First-principles data

Crystal & Space group & Case & Functional & Remark & Mean atomic volume [Å3/atom] & measured \\
\hline
monoclinic TiNbSi$_2$ & No. 12 & - & MS-B86bl & - & 15.2 & - \\
cubic Sr$_2$RuInO$_6$ & No. 225 & - & GGA-PBEsol & not the ground state & 13.0 & - \\
cubic TiNb & No. 227 & - & LDA & - & 16.5 & - \\
tetragonal PtS (platinous sulfide) & No. 84 & (001) in-plane biaxial strain of -1.5% & SevenNet-l3i5 (machine-learned potential) & - & 17.3 & unstrained PtS (P42/mmc): volume = 18.36 Å³/atom (diffraction) \\
tetragonal LaRuSi & No. 129 & - & GGA-PBEsol & - & 20.8 & volume = 20.92 Å³/atom (diffraction) \\
tetragonal LaAgSi & No. 109 & - & PET-MAD-S 1.6 (machine-learned potential) & - & 23.7 & - \\
elpasolite-type Cs$_2$NaAlF$_6$ & - & (001) in-plane biaxial strain of -1% & LDA & - & 14.7 & unstrained Cs2NaAlF6 (R-3m): volume = 16.42 Å³/atom (diffraction) \\
Sc2PdSi2 & P4/mbm & - & PET-OMAD-S (machine-learned potential) & - & 16.5 & - \\
orthorhombic NbRuIrCo & No. 47 & under an applied pressure of 4.5 GPa & optB88-vdW & - & 13.8 & - \\
tetragonal NaLi$_2$BrI$_2$ & No. 139 & - & PET-OMat-S (machine-learned potential) & - & 27.5 & - \\
HgCd4STe4 & R3m & - & r²SCAN & - & 33.2 & - \\
Li3TaS4 & P-43m & - & HSE & - & 28.2 & - \\
tetragonal InGa$_3$N$_4$ & No. 115 & +1.5% uniaxial strain parallel to [100] & r²SCAN & - & 12.5 & - \\
trigonal TiTaGaC & No. 164 & (0001) in-plane biaxial strain of +3% & GGA-PBEsol & - & 14.2 & - \\
trigonal Al$_2$AuCu$_9$ & No. 164 & - & EAM (force field) & - & 13.3 & - \\
triclinic AgMgBO$_3$ & No. 2 & - & SevenNet-0 (machine-learned potential) & - & 11.4 & - \\